Computed values

AuNaS<sub>2</sub> (space group C2/m) / MACE-MPA-0 (machine-learned potential) (remark: without LO-TO splitting) / highest optical phonon frequency at Γ 308 1/cm
La3Cu4Ga4 (space group I-43m) / PET-OMat-S (machine-learned potential) (remark: without LO-TO splitting) / highest optical phonon frequency at Γ 255 1/cm
Co<sub>2</sub>Hf<sub>3</sub>Si<sub>4</sub> (space group C2/m) / PET-OMat-S (machine-learned potential) (remark: without LO-TO splitting) / highest optical phonon frequency at Γ 437 1/cm
Ag<sub>3</sub>S<sub>4</sub>TiTl (space group P-43m) / PET-OMAD-S (machine-learned potential) (remark: without LO-TO splitting) / highest optical phonon frequency at Γ 391 1/cm
Cu2CdTiSeS3 (space group P1) / SevenNet-l3i5 (machine-learned potential) (remark: without LO-TO splitting) / highest optical phonon frequency at Γ 381 1/cm
Cs2CrF2I4 (space group I4/mmm) / PET-OMat-S (machine-learned potential) (remark: without LO-TO splitting) / highest optical phonon frequency at Γ 532 1/cm
C<sub>4</sub>HfSi<sub>3</sub> (space group Amm2) / MACE-MPA-0 (machine-learned potential) (remark: without LO-TO splitting) / highest optical phonon frequency at Γ 762 1/cm
Ba2Cd4InSi3 (space group P-4m2) / PET-OMat-S (machine-learned potential) (remark: without LO-TO splitting) / highest optical phonon frequency at Γ 262 1/cm
As<sub>4</sub>Ru (space group C222<sub>1</sub>) / PBEsol (remark: without LO-TO splitting) / highest optical phonon frequency at Γ 299 1/cm
2H-S<sub>2</sub>Sn (space group P-3m1) / LDA (remark: without LO-TO splitting) / highest optical phonon frequency at Γ 338 1/cm [measured: highest zone-centre phonon = 339 cm⁻¹ (single crystal, room-temperature far-infrared reflectivity)]
Pb4CdSe2Te3 (space group I4mm) / PET-OMat-S (machine-learned potential) (remark: without LO-TO splitting) / highest optical phonon frequency at Γ 131 1/cm
BaBi<sub>2</sub>Mg (space group I4/mmm) / PBEsol (remark: without LO-TO splitting) / highest optical phonon frequency at Γ 252 1/cm
Ga<sub>2</sub>Ir<sub>2</sub>Sn (space group P-3m1) / PET-OMat-S (machine-learned potential) (remark: without LO-TO splitting) / highest optical phonon frequency at Γ 220 1/cm
Li<sub>2</sub>MgS<sub>4</sub>Si (space group I-42m) / MACE-MPA-0 (machine-learned potential) (remark: without LO-TO splitting) / highest optical phonon frequency at Γ 495 1/cm
rutile F<sub>2</sub>Mg (space group P4<sub>2</sub>/mnm) / CHGNet 0.3.0 (machine-learned potential) (remark: without LO-TO splitting) / highest optical phonon frequency at Γ 459 1/cm [measured: highest zone-centre phonon = 511.2 cm⁻¹ (rutile, single crystal, 300 K, Raman spectroscopy)]
C<sub>2</sub>H<sub>3</sub>AuClN (space group P2<sub>1</sub>/m), at 2 gigapascals / rVV10 (remark: without LO-TO splitting) / highest optical phonon frequency at Γ 3036 1/cm